When WNi3 (space group I4/mmm) is calculated with r²SCAN, the lattice constant a is 3.550 Å, the lattice constant c is 7.357 Å, the density is 12.90 g/cm³, the mean distance to the nearest neighbour is 2.510 Å and the shortest distance from W to another atom is 2.510 Å. When Al4CdAs4S (space group R3m) (+1.5% biaxial strain in the (0001) plane) is calculated with GGA-PBEsol, the lowest optical phonon at the zone centre (negative if imaginary) is 39.94 cm⁻¹. When disilver sulfide (space group C2/m) is calculated with HSEsol, the calculated band gap is 0.00 eV. When Ag2S (P21/c) is measured, the band gap is 1.03 eV. We ran HSE06 on Zn4In3MgCa2 (space group C222) and found that its calculated band gap is 0.00 eV. We ran r²SCAN on Sn5Si2C (space group P3m1) (at 2 GPa) and found that its volume is 25.4 Å³ per atom. We ran HSE06 on TlAgRb2I4 (space group P2/m) (on the lattice of Rb2KTlI4) (remark: without LO-TO splitting) and found that its highest zone-center phonon frequency is 126 cm⁻¹. When Cd3BeS4 (space group I-42m) is calculated with vdW-DF3-opt1, the volume is 21.8 Å³ per atom. When Au2Mn (space group I4/mmm) is calculated with LDA, the formation energy is 0.08 eV per atom. When In2B5P3As4 (space group R3m) is calculated with GFN1-xTB (tight binding) (remark: doubtful: this method may have relaxed the cell to another structure than the given one), the volume is 15.7 Å³ per atom. When Co3Si (space group P6_3/mmc) (+3% biaxial strain in the (10-10) plane) is calculated with GFN1-xTB (tight binding), the volume is 10.8 Å³ per atom. We ran EAM (force field) on CuAg2Pt3 (space group P-3m1) (remark: without LO-TO splitting) and found that its highest zone-center phonon frequency is 234 cm⁻¹. When AuAgLi6O2 (space group P-6m2) is calculated with r2SCAN50, the volume is 15.6 Å³ per atom. When Ga2NiCuCa (space group I-4m2) is calculated with AM05, the volume is 16.9 Å³ per atom. When CsCl-type RhMn is calculated with r2SCAN+rVV10, the net magnetic moment is 2.06 μB per atom. We ran GGA-PBEsol on ordered AlP0.5Sb0.5 (space group R-3m) and found that its elastic Debye temperature is 313.4 K. When TiTa2CN2 (space group P-3m1) is calculated with HSE06, the formation energy is -1.18 eV per atom. We ran optB88-vdW on Pt2PdBaO6 (space group Cmmm) and found that its volume is 13.2 Å³ per atom. When Ga3Mo3Nb3Ti2Sc (space group Cmm2) is calculated with HSE06, the volume is 16.5 Å³ per atom. We ran r²SCAN on copper and found that its volume is 11.4 Å³ per atom. Experiment gives it a volume of 11.81 Å³/atom (diffraction). When AlInSbBi (space group Pmm2) (-2.4% biaxial strain in the (010) plane) is calculated with r²SCAN, the lowest optical phonon at the zone centre (negative if imaginary) is 35.72 cm⁻¹. When tungstia (space group P4/nmm) is calculated with GW (G0W0@PBE), the calculated band gap is 1.58 eV. Experimentally, WO3 (monoclinic, P21/c) has a band gap of 2.61 eV (powder, UV-vis diffuse reflectance). When niobium monotelluride (space group P-6m2) is calculated with LDA, the formation energy is -0.22 eV per atom. When rubidium hexafluoroantimonate (space group R-3) is calculated with GW (G0W0@r2SCAN), the calculated smallest direct gap is 10.89 eV. We ran r²SCAN on Sn2NaRbCl6 (space group R3) (on the lattice of KNaSn2Cl6) (remark: without LO-TO splitting) and found that its highest zone-center phonon frequency is 268 cm⁻¹. When AlSBr (space group Pmn21) is calculated with optB88-vdW, the calculated smallest direct gap is 2.761 eV. When ordered CaS0.8Se0.2 (space group I4/mmm) is calculated with SCAN, the calculated smallest direct gap is 2.762 eV. We ran HSE12 on In2Ir2B (space group Immm) (at 1.5 GPa) and found that its density of states within about 0.2 eV of the Fermi level is 0.252 states/eV per atom. When Sn2RbCsO3 (space group R-3m) is calculated with GGA-PBEsol, the formation energy is -1.46 eV per atom. We ran MACE-MPA-0 (machine-learned potential) on LiY5S8 (space group I-4) and found that its shear modulus (Hill average) is 34.06 GPa, its Young's modulus (Hill average) is 88.57 GPa, its elastic constant C11 is 135.9 GPa, its elastic constant C12 is 35.61 GPa, its elastic constant C13 is 43.45 GPa and its elastic constant C33 is 149.8 GPa. We ran rVV10 on La4TeSe3S2 (space group Pm) and found that its formation energy is -1.88 eV per atom. We ran GGA-PBEsol on GeSi4C5 (space group I-4) and found that its formation energy is -0.14 eV per atom. We ran AM05 on CuCo2Mn2Zr (space group Imm2) (remark: not the ground state) and found that its density of states within about 0.4 eV of the Fermi level is 1.220 states/eV per atom, its spin polarisation near the Fermi level is 8.14 % and its largest spin moment on one atom is 1.208 μB.